According to r²SCAN+D3(BJ), CsMg4SbAs2 [P4/mmm] has a calculated bandgap energy of 1.38 eV.
According to HISS, Cu2SnTe3 [Imm2] (+0.5% biaxial strain in the (010) plane) (remark: doubtful) has a calculated bandgap energy of 0.51 eV.
At the PBEsol level, Mg4SSe3 [Pmn21, no. 31] shows a calculated bandgap energy of 2.69 eV.
At the r²SCANh level, Pb2CdSTe2 [I4/mmm, no. 139] shows a calculated bandgap energy of 0.67 eV.
At the QSGW level, PbGe3Te4 [R3m, no. 160] shows a calculated bandgap energy of 0.92 eV.
According to HSE06, NaPbCoH6 [F-43m, no. 216] has a calculated bandgap energy of 2.76 eV.
At the HSE06 level, tungsten(IV) oxide (WO2) [Pbca, no. 61] shows a calculated bandgap energy of 0.00 eV.
At the rev-vdW-DF2 level, HfNAt [Pmmn, no. 59] shows a calculated bandgap energy of 1.05 eV.
At the HSE03 level, elemental antimony (Sb) [R-3m, no. 166] shows a calculated bandgap energy of 0.00 eV. Experiment gives Sb (amorphous) a band gap of 0.1 eV.
At the SOGGA level, Pb2Zn2STe3 [C2/m, no. 12] shows a calculated bandgap energy of 0.00 eV.
At the HSE06 level, Ca2BiInS5 [Cmc21, no. 36] (pressure: 2 GPa) shows a calculated bandgap energy of 2.41 eV.
At the TASK level, B6NP4As [P3m1] (at 10 GPa) shows a calculated bandgap energy of 0.66 eV.
At the HISS level, Sc4IrCu3 [I4/mmm, no. 139] (ordered, space group I4/mmm, 42% unlike pairs) shows a calculated bandgap energy of 0.00 eV.
According to HSE06, Sn2HgSeTe2 [I4/mmm, no. 139] (same cell size and shape as Pb2HgSeTe2) has a calculated bandgap energy of 0.00 eV.
At the rVV10 level, C20H12F2N4O4 [C2/c, no. 15] ((100)-plane biaxial strain: +1.5%, cell clamped out of plane) shows a calculated bandgap energy of 1.48 eV.
According to HSE06+D3(BJ), Hf2Sn3Te10 [C2/m, no. 12] has a calculated bandgap energy of 0.00 eV.
According to HSE06, CsTlZn2Sb2 [P-3m1, no. 164] has a calculated bandgap energy of 0.53 eV.
According to HSE06, PbMg2Zn2SeTe4 [Cm, no. 8] (same cell size and shape as HgMg2Zn2SeTe4) has a calculated bandgap energy of 1.45 eV.
At the HSE06 level, InSbTe2 [C2/m] shows a calculated bandgap energy of 0.72 eV.
At the HSE06 level, La6GdSe8 [Fm-3m, no. 225] (ε_biax = -3.6% in the (001) plane) shows a calculated bandgap energy of 0.00 eV.
According to r2SCAN, RbAgC2 [P4/mmm, no. 123] has a calculated bandgap energy of 2.78 eV.
According to PBEsol+SOC, Sc2CrNi9 [P4/mmm, no. 123] (uniaxial strain ε = +1.5% along [001]) has a calculated bandgap energy of 0.00 eV.
According to LDA, Bi2Si2O7 [C2/m, no. 12] (ε_biax = +1% in the (001) plane) has a calculated bandgap energy of 2.19 eV.
According to r2SCAN, Cd3HgSeS3 [P1, no. 1] has a calculated bandgap energy of 0.76 eV.
At the HSE06 level, VAu2 [Immm] (remark: not the ground state; doubtful: it relaxed to a cell whose proportions differ from the given one's by over 8%) shows a calculated bandgap energy of 0.00 eV.
According to DSH, C30H12O4 [P-1, no. 2] (pressure: 8 GPa) has a calculated bandgap energy of 1.82 eV. When C30H12O4 (P-1) is measured, the optical gap is 2.2 eV (film, UV-vis absorption onset).
At the HISS level, NiSb2Se6 [C2/m, no. 12] shows a calculated bandgap energy of 0.00 eV.
According to HSE06, Cs2MoBr5I [I4mm, no. 107] (ε_biax = -0.75% in the (001) plane) (remark: doubtful: the run may have ended in a false, metastable or unconverged electronic or spin state) has a calculated bandgap energy of 0.00 eV.
At the B3PW91 level, Sb2STe2 [P2/m, no. 10] (uniaxial strain ε = +2% along [010]) shows a calculated bandgap energy of 0.79 eV.
According to HSE06, Ba2MnO3 [P-3m1, no. 164] has a calculated bandgap energy of 2.68 eV.
At the HSE06 level, CrFe2Ni9 [P4/mmm, no. 123] shows a calculated bandgap energy of 0.00 eV.
According to DD-RSH-CAM, K4NaLiB2P4 [Cm, no. 8] has a calculated bandgap energy of 3.17 eV.